Computed values

When intermetallic Y2Ir (No. 58) is calculated with r²SCAN, the bulk modulus is 85 GPa. We ran r²SCAN on YCoGe2 (Cmcm) and found that its bulk modulus is 115 GPa. When La2O2Te (I4/mmm) is calculated with r²SCAN, the formation energy is -3.30 eV atom⁻¹. We ran r²SCAN on Hf6BiN2 (hafnium bismuth nitride) (No. 162) and found that its volumetric mass density is 12.61 g/cm^3, its energy relative to competing phases is 208 meV atom⁻¹, its cohesive energy of the solid is 6.33 eV atom⁻¹ and its DOS at EF is 0.72 per eV per atom. We ran r2SCAN+rVV10 on the Sn2GeN4(310) surface (No. 227) and found that its surface energy σ is 1.92 J/m². When a (110) slab of InN (indium mononitride) (No. 223) is calculated with r2SCAN+rVV10, the electron affinity χ from a semilocal functional is 5.12 eV and the semilocal IP is 5.29 eV. Experimentally, InN (P63mc) has an electron affinity of 5.8 eV (approximate value). When Bi6Hf9Te16 (bismuth hafnium telluride) (No. 2) is calculated with r2SCAN+rVV10, the formation energy is -0.74 eV atom⁻¹. When the intermetallic YHf2Re6(010) surface (No. 63) is calculated with r²SCAN, the surface energy σ is 2.16 J/m². When TaCuAs2 (tantalum copper arsenide) (No. 62) (ISPIN = 1) is calculated with r²SCAN, the volumetric mass density is 9.71 g/cm^3, the cohesive energy of the solid is 4.52 eV atom⁻¹ and the DOS at EF is 0.371 per eV per atom. We ran r²SCAN on Ag4Hg4V3O16As (No. 5) and found that its bulk modulus is 61 GPa. When a (01-12) slab of ThHf2N2 (thorium hafnium nitride) (No. 166) is calculated with r²SCAN, the surface energy σ is 1.74 J/m². We ran r2SCAN+D4 on the GaTeI(11-21) surface (No. 156) and found that its surface energy σ is 0.30 J/m². We ran GGA-PBEsol on intermetallic Pt3Sn (No. 187) and found that its net magnetization is 0.00 μB per atom. We ran HSE on hexagonal cadmium dihydroxide and found that its calculated energy gap is 3.43 eV. Experimentally, Cd(OH)2 (P-3m1) has a band gap of 4.45 eV (nanostructure, 40 nm, optical absorption). We ran r2SCAN+rVV10 on the beta-manganese(IV) oxide(110) surface and found that its electron affinity χ from a semilocal functional is 6.67 eV and its semilocal IP is 7.70 eV. Experimentally, MnO2 (β, P42/mnm) has an electron affinity of 5.29 eV (pyrolytic, n-type, high vacuum after heat treatment). We ran r²SCAN on Gd2MgHfO6 (P21/c) (remark: without LO-TO splitting) and found that its maximum zone-center phonon frequency (no LO-TO splitting) is 689 cm⁻¹. When InGaS3 (Cmc21) is calculated with r2SCAN+rVV10, the cell volume per atom is 22.3 Å³/atom. We ran r²SCAN on a neutral oxygen vacancy in Bi3Co3O11 (bismuth cobalt oxide) (No. 201) (at the O-rich extreme) and found that its ΔEf is 0.64 eV. When SrAs2O6 (No. 193) is calculated with HSE, the calculated smallest direct gap is 5.83 eV and the bandgap calculated with spin–orbit coupling (SOC) is 5.57 eV. When stillwellite-type barium borophosphate is calculated with r²SCAN, the calculated energy gap is 6.40 eV. When the InHf20C16Sb8(0001) surface (No. 164) is calculated with r2SCAN+rVV10, the surface energy σ is 0.17 J/m². We ran r²SCAN on Sc2AlN (scandium aluminum nitride) (No. 15) and found that its volumetric mass density is 3.37 g/cm^3, its energy relative to competing phases is 116 meV atom⁻¹, its cohesive energy of the solid is 5.35 eV atom⁻¹ and its DOS at EF is 0.33 per eV per atom. When the InTlPtPdBa(100) surface (No. 129) is calculated with r²SCAN, the work function φ is 3.46 eV. We ran r²SCAN on ordered Na0.875Li0.125 (No. 123) and found that its formation energy is 0.01 eV atom⁻¹.